DFT results

Task: estimate the DFT-PBEsol result for SnSi2O6 (C222) (+1.2% biaxial strain in the (001) plane).
Answer: atomic volume 16 A^3/atom

Q: What does DFT-PBEsol give for Pt2B (Pnnm) (P = 4 GPa)?
A: The atomic volume is 13 A^3/atom.

Q: What does GFN1-xTB (tight binding) give for Ti4AlN4 (I4/m)?
A: The atomic volume is 9 A^3/atom.

Task: estimate the DFT-PBEsol result for WGe2 (P6_222).
Answer: atomic volume 15 A^3/atom

Task: estimate the PET-OMat-S (machine-learned potential) result for NiAgPt5 (R3m).
Answer: atomic volume 15 A^3/atom

Task: estimate the TPSS result for Mg3TeSe2 (Immm).
Answer: atomic volume 23 A^3/atom

Task: estimate the DFT-PBEsol result for Cu2ZnSnS4 (Pmn2_1) (biaxially strained by -2.4% in the (010) plane).
Answer: atomic volume 19 A^3/atom
In experiments on unstrained Cu2ZnSnS4 (I-4), the volume is 20.02 Å³/atom (293 K, diffraction).

Q: What does rigid-ion Morse (force field) give for MgZrSi2O7 (C2)?
A: The atomic volume is 12 A^3/atom.

Task: estimate the DFT (r2SCAN) result for YScGaN3 (Imm2) (P = 2.5 GPa).
Answer: atomic volume 12 A^3/atom

Task: estimate the DFT-PBEsol result for Fe6InGe (P4/mmm).
Answer: atomic volume 12 A^3/atom

Q: What does CHGNet 0.3.0 (machine-learned potential) give for MnTeS2 (R-3m) (biaxially strained by -2% in the (0001) plane)?
A: The atomic volume is 19 A^3/atom.

Task: estimate the r2SCAN+D3(BJ) result for C16H8F6O6S2 (P-1) (P = 0.5 GPa).
Answer: atomic volume 11 A^3/atom
Measurements on C16H8F6O6S2 (P-1) at ambient pressure find a volume of 11.34 Å³/atom (100 K, diffraction).